formula; space group; system; functional; remark; result; experiment
tetragonal Na4AsI; I4/mmm; -; PET-OMAD-S (machine-learned potential); -; atomic volume 31.1 Å³/atom; -
tetragonal GdSn3; P4/mmm; -; WC; -; "electronic DOS in a window of about ±0.4 eV centered on the Fermi energy 0.733 states/eV per atom; highest spin moment of any atom 6.896 μ_B"; -
rhombohedral CdZnTe2; R3m; +1% isotropic strain within the (0001) plane; bond-order (force field); -; atomic volume 31.1 Å³/atom; -
cubic Sr2MnMoO6; Fm-3m; under 2 GPa pressure; optB88-vdW; doubtful; "electronic DOS in a window of about ±0.2 eV centered on the Fermi energy 0.238 states/eV per atom; spin polarisation of the electronic states near the Fermi level -94.31 %; highest spin moment of any atom 1.696 μ_B"; Sr2MnMoO6 (P21/c) at ambient pressure: ordered moment = 4.17 μB (for Mn, 1.8 K, neutron powder diffraction)
orthorhombic In3NAs2; Imm2; -; PET-OMat-S (machine-learned potential); -; ΔH_f -0.05 eV atom⁻¹; -
CdZnAsCl; R3m; at 2 GPa; GGA-PBEsol; -; "lattice parameter a 4.087 Å; lattice constant c 19.93 Å; density 4.979 g/cc; mean nearest-neighbour distance 2.473 Å; shortest center-to-vertex distance in the As coordination polyhedron 2.362 Å; largest As–ligand distance in the first coordination shell 2.508 Å"; -
tetragonal CaF2; P4_2/mnm; under 2.5 GPa pressure; PET-OMAD-S+D3(BJ) (machine-learned potential); -; atomic volume 14.9 Å³/atom; CaF2 (Fm-3m) at ambient pressure: volume = 13.50 Å³/atom (100 K, diffraction)
rhombohedral Na2TiMoO6; R3; +1.5% isotropic strain within the (0001) plane; DFT-LDA; doubtful; hole effective mass m_h* harmonically averaged over directions 2.407 m_e; -